First-principles data

orthorhombic ordered In₀.₅Al₀.₅F₃ (Imma, No. 74) / r2SCAN meta-GGA / net moment 0.00 μB per atom
Ca3MnSnTe2 (P4/nmm) / r2SCAN meta-GGA / net moment 0.00 μB per atom
orthorhombic Ba₂CrO₄ (Cmce, No. 64) / r2SCAN+U / net moment 0.00 μB per atom
rhombohedral FeCo₃CuAl₃ (R3̄m, No. 166) / r2SCAN meta-GGA / net moment 0.72 μB per atom
tetragonal CuNiRh₂Te₂ (P4̄m2, No. 115) / r2SCAN meta-GGA / net moment 0.00 μB per atom
Cu2Mg3O4Cl2 (I4/mmm) / r2SCAN meta-GGA / net moment 0.00 μB per atom
Mn5WO12 (Cmmm) / r2SCAN meta-GGA / net moment 0.00 μB per atom
hexagonal HoLuPt (P6̄2m, No. 189) / GGA-PBE (remark: 4f moments left out) / net moment 0.00 μB per atom
Mg4N2S (P2/m) / r2SCAN meta-GGA / net moment 0.00 μB per atom
monoclinic AgCrO₂(SO₄) (P2₁/m, No. 11) / r2SCAN+U / net moment 0.00 μB per atom
monoclinic Mn₃Au₁₁ (C2/m, No. 12) / r2SCAN meta-GGA / net moment 0.00 μB per atom
rhombohedral Lu₃Re₇B₂ (R3̄m, No. 166) / r2SCAN meta-GGA / net moment 0.00 μB per atom
hexagonal Nb₂PtC (P6₃/mmc, No. 194) / r2SCAN meta-GGA / net moment 0.00 μB per atom
tetragonal ZrTi₂Ru (P4/mmm, No. 123) / r2SCAN meta-GGA / net moment 0.00 μB per atom
rhombohedral Ca₂AlVO₆ (R3̄, No. 148) / r2SCAN meta-GGA / net moment 0.00 μB per atom
rhombohedral Y₂NbBe₄S (R3̄m, No. 166) / r2SCAN meta-GGA / net moment 0.00 μB per atom
cubic Ni₂CuSi (Fm3̄m, No. 225) / r2SCAN meta-GGA / net moment 0.00 μB per atom
rhombohedral LiBi(BO₃)₂ (R3̄, No. 148) / r2SCAN meta-GGA / net moment 0.00 μB per atom
tetragonal LaOs₂P₂ (P4/nmm, No. 129) / r2SCAN meta-GGA / net moment 0.00 μB per atom
triclinic CdTcI₂Cl₄ (P1̄, No. 2) / HSE06+D3 / net moment 0.00 μB per atom
orthorhombic Fe₃Al₂Si₄ (Cmcm, No. 63) / r2SCAN meta-GGA / net moment 0.00 μB per atom
tetragonal ThNpF₉ (P422, No. 89) / r2SCAN meta-GGA (remark: the magnetic order is undecided) / net moment 0.18 μB per atom
tetragonal Na₅NiS₄ (I4̄2m, No. 121) / r2SCAN+rVV10 / net moment 0.00 μB per atom
TiSBr (F-43m) / r2SCAN+rVV10 / net moment 0.00 μB per atom
Co4O5 (P-1) / r2SCAN+U+rVV10 / net moment 0.00 μB per atom
Y12Ni5Pd2 (Imm2) / r2SCAN meta-GGA / net moment 0.18 μB per atom
hexagonal Ni₅Sb (P6̄2m, No. 189) / r2SCAN meta-GGA (remark: the magnetic order is undecided) / net moment 0.00 μB per atom
orthorhombic ScB₂C₄ (Pmc2₁, No. 26) / GGA-PBE / net moment 0.00 μB per atom
tetragonal LiAlGeSe₄ (I4̄, No. 82) / HSEsol / net moment 0.00 μB per atom
rhombohedral NaCrTe₂ (R3̄m, No. 166) / GGA-PBE / net moment 0.00 μB per atom [expt.: NaCrTe2 (P-3m1): saturation moment per atom = 0.65 μB (single crystal, in a saturating field, 2 K, SQUID magnetometry)]
tetragonal TiNb₂O₆ (P4₂/mnm, No. 136) / r2SCAN meta-GGA / net moment 0.00 μB per atom
hexagonal Mn₃CrTe₄ (P6₃/mmc, No. 194) / r2SCAN+rVV10 / net moment 0.50 μB per atom